First-principles data

We ran DFT-r2SCAN on Pd4As3Te2 [R3m] and found that its theoretical band-gap energy is 0.00 eV.

When KI [Cmcm] is calculated with r2SCAN+rVV10, the theoretical band-gap energy is 4.22 eV. Measurements on KI (rocksalt, Fm-3m) find a band gap of 6.2 eV.

When Ni2Ir2Pt [I4/mmm] is calculated with DFT-r2SCAN, the theoretical band-gap energy is 0.00 eV.

When BaIBr [Pnma] is calculated with DFT-HSE06, the theoretical band-gap energy is 4.44 eV. Experiment gives it an optical gap of 5.3 eV (78 K).

We ran DFT-HSE06 on SrCd2Br6 [P-31m] and found that its theoretical band-gap energy is 4.22 eV.

When Li3OCl [P4/nmm] is calculated with DFT-HSE06, the theoretical band-gap energy is 6.20 eV.

We ran DFT-PBE on LaBi [Fm-3m] and found that its theoretical band-gap energy is 0.00 eV. Experiment gives it a band gap of 0 eV (NaCl type, a metal, no gap).

We ran DFT-r2SCAN on parkerite-type Pd3Bi2Se2 and found that its theoretical band-gap energy is 0.00 eV. As measured, it has a band gap of 0 eV (a metal, no gap).

We ran DFT-r2SCAN on UAl4 [Cmmm] and found that its theoretical band-gap energy is 0.00 eV.

When CsFeF4 [P4/mmm] is calculated with DFT-r2SCAN, the theoretical band-gap energy is 2.43 eV.

We ran r2SCAN+rVV10 on UTaO5F [P21/c] and found that its theoretical band-gap energy is 2.27 eV.

When Tl2AlF5 [P4/mmm] is calculated with DFT-HSE06, the theoretical band-gap energy is 4.91 eV.

We ran DFT-HSE06 on NaAlSe2 [I4/mcm] and found that its theoretical band-gap energy is 3.22 eV.

We ran DFT (LDA) on V2Mo5S13 [R3] and found that its theoretical band-gap energy is 0.13 eV.

We ran DFT-HSE06 on KCuS [Pnma] and found that its theoretical band-gap energy is 2.97 eV.

We ran DFT-r2SCAN on GaRhF6 [R-3] and found that its theoretical band-gap energy is 2.25 eV.